| Crystal | Space group | System | Theory | Remark | Result | measured |
|---|---|---|---|---|---|---|
| HfSnSi₂O₈ | P2, no. 3 | - | MACE-MPA-0+D3(BJ) (machine-learned potential) | - | lowest optical phonon at the zone centre (negative if imaginary) 107.8 cm⁻¹ | - |
| wurtzite CuCl | - | -0.8% axial strain in the [1-100] direction | RPBE | - | mean electron mass 0.25 electron masses | unstrained CuCl (F-43m): electron mass = 0.5 m_e (quoted handbook value) |
| tungsten tin oxide (WSn₃O₈) | Pmmm, no. 47 | (100)-plane biaxial strain: +1% | PET-OMAD-S (machine-learned potential) | - | energy relative to the unstrained cell 2.078 meV/atom; mean in-plane stress, positive in tension 2.723 GPa | - |
| Al₂NP | P3m1, no. 156 | (0001)-plane biaxial strain: -2% | B3LYP | - | calculated band gap 0.75 eV | - |
| thorium boride (ThB₁₂) | Fm-3m, no. 225 | - | r2SCAN | without LO-TO splitting | top optical phonon 959 cm⁻¹ | - |
| Li2TaNbO6 | R3 | +2.25% biaxial strain in the (11-20) plane | PBE | - | mean electron mass 0.99 electron masses | - |
| cesium magnesium bromide (Cs₃MgBr₅) | I4/mcm, no. 140 | - | r2SCAN | - | mean electron mass 0.36 electron masses | - |
| α-quartz SiO2 | P3121 | -1% biaxial strain in the (0001) plane | PBE | - | lowest optical phonon at the zone centre (negative if imaginary) 120.0 cm⁻¹ | - |